[rVV10] hexagonal TiTe2 (space group P63mc): cell volume per atom = 28.4 Å3/atom [experiment: TiTe2 (P-3m1): volume 26.76 Å³/atom (diffraction)]